{"formula": "As4 Ga3 In4 P3", "sg": "No. 160", "case": "under 4.5 GPa pressure", "xc": "PBEsol", "calculated electronic band gap [eV]": 0.2}
{"formula": "Tl2AuI3Br2", "sg": "P-1", "xc": "GW (G₀W₀@r2SCAN)", "calculated electronic band gap [eV]": 1.0}
{"formula": "Ca₂OsBiO₆ (calcium osmium bismuth oxide)", "sg": "No. 148", "case": "biaxially strained by -3% in the (0001) plane, cell otherwise fixed", "xc": "HSE06", "calculated electronic band gap [eV]": 1.5}
{"formula": "Y6WO12", "sg": "R-3", "xc": "HSE12s", "calculated electronic band gap [eV]": 4.8}
{"formula": "F3 P1 S1", "sg": "No. 31", "case": "under 8 GPa pressure", "xc": "HLE17", "calculated electronic band gap [eV]": 5.2}
{"formula": "SrAg₂Si₂ (strontium silver silicide)", "sg": "No. 139", "case": "+1% equibiaxial strain in (001)", "xc": "PBEsol", "calculated electronic band gap [eV]": 0.0}
{"formula": "H1 Na1 S1", "sg": "No. 67", "xc": "DSH", "calculated electronic band gap [eV]": 5.7}
{"formula": "ScTi₂As (scandium titanium arsenide)", "sg": "No. 63", "xc": "PBEsol", "calculated electronic band gap [eV]": 0.0}
{"formula": "ordered Ga₀.₂₅Al₀.₇₅P₀.₅As₀.₅", "sg": "No. 38", "case": "-2.4% equibiaxial strain in (010)", "xc": "HISS", "calculated electronic band gap [eV]": 2.0}
{"formula": "Zr-Ir-Ga compound Zr₅IrGa₂", "sg": "No. 139", "xc": "optB88-vdW", "calculated electronic band gap [eV]": 0.0}
{"formula": "Ta₆O (tantalum oxide)", "sg": "No. 12", "xc": "HSE06", "calculated electronic band gap [eV]": 0.0}
{"formula": "Mg₃MoN₃ (magnesium molybdenum nitride)", "sg": "No. 63", "case": "+0.8% equibiaxial strain in (001)", "xc": "HSE06", "calculated electronic band gap [eV]": 0.0}
{"formula": "In1 Mg2 N4 Sb1", "sg": "No. 31", "xc": "HSE06", "calculated electronic band gap [eV]": 2.3}
{"formula": "Ag1 Hg1 Li1 Si1 Te4", "sg": "No. 7", "xc": "M11", "calculated electronic band gap [eV]": 5.3}
{"formula": "C₇H₆ClNO₂", "sg": "No. 2", "case": "under 6 GPa pressure", "xc": "TASK", "calculated electronic band gap [eV]": 3.9}
{"formula": "PbSn₂HgSe₄ (lead tin mercury selenide)", "sg": "No. 10", "xc": "HSEsol", "calculated electronic band gap [eV]": 0.0}
{"formula": "ordered SrCaMg₀.₅Cd₀.₅P₂", "sg": "No. 8", "case": "-1% strain applied along the [100] axis", "xc": "GW (G₀W₀@HSE06)", "calculated electronic band gap [eV]": 2.2}
{"formula": "MoCr3Al2C2", "sg": "P3m1", "xc": "r²SCAN", "calculated electronic band gap [eV]": 0.0}
{"formula": "Ga₂Te₅ (gallium telluride)", "sg": "No. 36", "xc": "r2SCAN+D3(BJ)", "calculated electronic band gap [eV]": 0.9, "observed": "Ga2Te5 (I4/m): smallest direct gap 1.36 eV (film, optical absorption corrected for scattering)"}
{"formula": "As1 B2 In8 P1 Sb8", "sg": "No. 21", "xc": "HSE06", "calculated electronic band gap [eV]": 0.0}
{"formula": "I6 Li2 Te1", "sg": "No. 148", "xc": "r2SCAN+D3(BJ)", "calculated electronic band gap [eV]": 2.2}
{"formula": "S1 Si1 U1", "sg": "No. 129", "case": "+0.8% equibiaxial strain in (001)", "xc": "PBEsol+SOC", "calculated electronic band gap [eV]": 0.0}
{"formula": "Pt-Ru compound Pt₄Ru₅", "sg": "No. 139", "xc": "r²SCAN", "calculated electronic band gap [eV]": 0.0}
{"formula": "B1 O5 P1 Sr1", "sg": "No. 154", "case": "same cell size and shape as BaBPO₅", "xc": "HSE06", "calculated electronic band gap [eV]": 6.9}